First-principles data

[GGA-PBE] cubic HgCsCl₃, -0.75% uniaxial strain along [110]: lowest optical phonon at the zone centre (negative if imaginary) = 34.82 cm⁻¹
[r²SCAN] MgMnO2 [C2/m]: lattice constant a = 5.232 Å, lattice constant b = 3.050 Å, lattice constant c = 5.326 Å, density = 4.601 g/cm³, mean distance to the nearest neighbour = 2.127 Å, β of the conventional cell = 109.2 °
[r²SCAN] B2 TiRu [Pm-3m, cubic]: volume = 14 Å³ per atom [expt.: volume 14.47 Å³/atom (diffraction)]
[PET-OMAD-S+D3(BJ) (machine-learned potential)] Mg3Zn2O5 [R-3m], at 2 GPa: volume = 9 Å³ per atom